Simulation summary

With r²SCAN, we obtain for Ba8Ga8O19 (space group C2/m) a calculated band gap Eg of 1.79 eV.
Calculations on Zn2HgTe3 (space group Imm2) with r2SCAN+rVV10 yield a calculated band gap Eg of 0.91 eV.
Calculations on Li2CdGeTe4 (space group I-42m) with HSE yield a calculated band gap Eg of 1.55 eV.
With r²SCAN, we obtain for AuCoO2 (space group P6_3/mmc) a calculated band gap Eg of 0.61 eV.
Calculations on wolframite-type MoMgO4 with HSE yield a calculated band gap Eg of 3.94 eV. Measurements on MoMgO4 (C2/m) find a band gap of 4.97 eV (single crystal, optical absorption edge).
Calculations on smithsonite (ZnCO3) (space group R-3c) with HSE yield a calculated band gap Eg of 5.77 eV.
Calculations on langbeinite-type Be3Ca2Rb2F12 with DD-RSH-CAM with spin-orbit coupling yield a calculated band gap Eg of 14.01 eV.
Calculations on NaIn(CO3)2 (space group R-3) with an optimally tuned hybrid with spin-orbit coupling yield a calculated band gap Eg of 7.28 eV.
With DD-RSH-CAM with spin-orbit coupling, we obtain for Y6Ca2BaO12 (space group P-6) a calculated band gap Eg of 5.91 eV.
With HSE, we obtain for NiTa2O6 (space group P42/mnm) a calculated band gap Eg of 4.43 eV.
With r2SCAN+rVV10, we obtain for In2Te5 (space group C2/m) a calculated band gap Eg of 0.82 eV.
Calculations on Pd2GaTe (space group P21/c) with r²SCAN yield a calculated band gap Eg of 0.00 eV.
With r2SCANh, we obtain for CsSrSiO4H (space group P2_1) a calculated band gap Eg of 5.38 eV.
Calculations on LaTaN3 (space group P21/c) with DD-r2SCANH with spin-orbit coupling yield a calculated band gap Eg of 1.34 eV.
Calculations on GdK3I6 (space group P2_1/c) with HSE yield a calculated band gap Eg of 4.21 eV.
Calculations on Rb2Te5 (space group C2/m) with HSEsol yield a calculated band gap Eg of 0.83 eV.